DFT results

Within GGA-PBEsol, CoFeSi<sub>2</sub> in P2<sub>1</sub> is found to have a magnetic moment of 0.25 μB per atom.

AlSc<sub>2</sub>YN<sub>4</sub> in Cm (biaxially strained by +2% in the (001) plane) was studied in GGA-PBEsol, where its lattice parameter along the a axis equals 10.73 Å, its cell length b equals 3.228 Å, its lattice parameter c equals 5.476 Å, its crystallographic density D<sub>x</sub> equals 4.659 g/cm^3, its ⟨d<sub>NN</sub>⟩ equals 2.193 Å and its minimum distance from Sc to its nearest neighbors equals 2.155 Å.

Within GGA-PBEsol, GaIn<sub>2</sub>Sc<sub>2</sub>N<sub>5</sub> in R3m is found to have a calculated energy gap of 0.93 eV.

Within MACE-MPA-0 (machine-learned potential), GeSiO4 in Pmn21 is found to have an average volume per atom of 8.9 A^3/atom.

Within PET-OMat-S (machine-learned potential), NbTaN<sub>2</sub> in P-6m2 (remark: without LO-TO splitting) is found to have a highest-frequency Γ mode without LO–TO splitting of 623 cm-1.

Within GGA-PBEsol, a sheet of GaTe (+0.75% biaxial strain in its plane) is found to have a ⟨d<sub>NN</sub>⟩ of 2.556 Å, a thickness between the outermost atoms of 4.960 Å, a minimum distance from Ga to its nearest neighbors of 2.438 Å and a first-shell Ga bond distance (max.) of 2.673 Å.

NbO<sub>2</sub> in I4<sub>1</sub>/a was studied in GGA-PBEsol, where its enthalpy of formation equals -2.68 eV atom⁻¹. Experimentally, NbO2 (α, I41/a) has a formation enthalpy of -795.3 kJ/mol (298 K).

Re3O4 in R-3m (at 9 GPa) was studied in GGA-PBE, where its calculated energy gap equals 0.00 eV.

Within PET-OMAD-S (machine-learned potential), corundum-type Ga<sub>2</sub>O<sub>3</sub> (under uniaxial strain of -1% in the [0001] direction) is found to have an average volume per atom of 9.7 A^3/atom. In experiments on unstrained Ga2O3 (C2/m), the volume is 10.44 Å³/atom (273 K, diffraction).

Within PET-OMat-S (machine-learned potential), FePtB2 in Amm2 is found to have a lowest zone-centre optic mode frequency (negative when imaginary) of 141.2 cm-1.

Within PBE+D3(BJ), WMoS2Se2 in P-6m2 (remark: doubtful) is found to have a direction-averaged optical dielectric constant of 13.06.

Al<sub>2</sub>GaP<sub>3</sub> in P3m1 was studied in r²SCAN, where its elastic stiffness coefficient c<sub>33</sub> equals 176.6 GPa, its elastic stiffness coefficient c<sub>44</sub> equals 47.95 GPa, its Poisson's ratio (Voigt–Reuss–Hill average) equals 0.250, its empirical-model Hv equals 8.143 GPa, its polycrystalline longitudinal sound velocity equals 7.422 km/s and its transverse wave speed c<sub>T</sub> in a polycrystalline solid equals 4.285 km/s.

Within GGA-PBEsol, Fe in Im-3m (↑↓↑↓ spin stacking of (110) planes) (remark: doubtful: the cells may differ in a second way, such as a distortion that only some of them made, so their differences needn't come from the stated change) is found to have a mean density of states in a window of roughly ±0.4 eV centred on E<sub>F</sub> of 1.392 states/eV per atom and a maximum atom-resolved spin moment of 0.888 Bohr magnetons. When Fe (bcc, Im-3m) is measured, the ordered moment is 2.2 μB (for Fe, 0 K, neutron diffraction).

SnO in Cmc21 (at 0.5 GPa) was studied in LDA, where its electron effective mass equals 0.26 m_0.

ZrTaCN in R3m was studied in GGA-PBEsol, where its mean density of states in a window of roughly ±0.2 eV centred on E<sub>F</sub> equals 0.295 states/eV per atom and its ⟨v<sub>F</sub>⟩ equals 7.637 10⁵ m/s.

Within LDA, InPd<sub>2</sub>Ni in F-43m is found to have a mean density of states in a window of roughly ±0.2 eV centred on E<sub>F</sub> of 0.525 states/eV per atom and a ⟨v<sub>F</sub>⟩ of 5.099 10⁵ m/s.

GaMo<sub>3</sub> in Pm-3n (at the lattice parameters of Cr<sub>3</sub>Ga) was studied in GGA-PBEsol, where its mean density of states in a window of roughly ±0.2 eV centred on E<sub>F</sub> equals 0.269 states/eV per atom.

ZrPbO<sub>3</sub> in P4mm ((001) plane strained biaxially by +2%, remaining dimensions unchanged) was studied in GGA-PBEsol (remark: without LO-TO splitting), where its highest-frequency Γ mode without LO–TO splitting equals 524 cm-1.

AlIn<sub>2</sub>P<sub>2</sub>As in Cm was studied in r²SCAN (remark: doubtful: it includes the strain energy of another functional's geometry), where its enthalpy of formation equals -0.48 eV atom⁻¹.

Within GGA-PBEsol, BaSb<sub>2</sub> in Pa-3 is found to have an average volume per atom of 43.7 A^3/atom. Experimentally, BaSb2 (P21/m) has a volume of 35.13 Å³/atom (diffraction).

Within GGA-PBEsol, HfSc<sub>2</sub>SrO<sub>6</sub> in Imm2 (external pressure of 8 GPa) is found to have an electron effective mass of 1.30 m_0.

GaIn<sub>3</sub>S<sub>6</sub> in R3 (under uniaxial strain of +1.5% in the [11-20] direction) was studied in GGA-PBE, where its average volume per atom equals 21.9 A^3/atom.

Within GGA-PBEsol, SrPbZr2O6 in I-42m (+3% biaxial strain in the (001) plane, other dimensions held) (remark: doubtful) is found to have an electron effective mass of 0.49 m_0.

Within GGA-PBEsol, Ca6MgTl in R-3m (-3% biaxial strain in the (0001) plane) is found to have a mean density of states in a window of roughly ±0.2 eV centred on E<sub>F</sub> of 0.829 states/eV per atom, an elastic strain energy of 11.67 meV atom⁻¹ and an average in-plane stress (tensile positive) of -1.842 GPa.

cubic perovskite MnSrO<sub>3</sub> was studied in GGA-PBEsol (remark: not the ground state), where its average volume per atom equals 10.9 A^3/atom. Measurements on MnSrO3 (P63/mmc) find a volume of 11.64 Å³/atom (diffraction).

Within GGA-PBE, SrGa2In2 in Imm2 is found to have a crystallographic density D<sub>x</sub> of 5.803 g/cm^3, a ⟨d<sub>NN</sub>⟩ of 2.890 Å, a cell length b of 4.893 Å, a lattice parameter c of 11.63 Å and a d<sub>avg</sub> (In site to first-shell neighbours) of 2.854 Å.

Within MACE-MPA-0 (machine-learned potential), HfAl<sub>2</sub>CaO<sub>6</sub> in P4/mmm is found to have an average volume per atom of 10.0 A^3/atom.

CdCl2-type NiCl<sub>2</sub> was studied in LDA, where its lowest zone-centre optic mode frequency (negative when imaginary) equals 184.6 cm-1.

B<sub>6</sub>N<sub>5</sub>P in Amm2 was studied in PBE+D3(BJ), where its lattice parameter along the a axis equals 6.677 Å, its cell length b equals 2.608 Å, its lattice parameter c equals 13.79 Å, its crystallographic density D<sub>x</sub> equals 2.295 g/cm^3 and its ⟨d<sub>NN</sub>⟩ equals 1.484 Å.

BiRbK<sub>2</sub>I<sub>6</sub> in Fm-3m was studied in GGA-PBEsol, where its lowest zone-centre optic mode frequency (negative when imaginary) equals -54.51 cm-1.

Zr<sub>2</sub>Ba<sub>3</sub>Te<sub>7</sub> in I4/mmm was studied in LDA, where its mean density of states in a window of roughly ±0.4 eV centred on E<sub>F</sub> equals 0.224 states/eV per atom.

Zn<sub>2</sub>CdMgO<sub>4</sub> in Imm2 was studied in LDA (remark: doubtful: the cells may differ in a second way, such as a distortion that only some of them made, so their differences needn't come from the stated change), where its direction-averaged hole mass m<sub>h</sub> (harmonic mean) equals 1.181 m_0 and its energy difference ΔE with respect to the P4/mmm ordered configuration equals -4.702 meV atom⁻¹.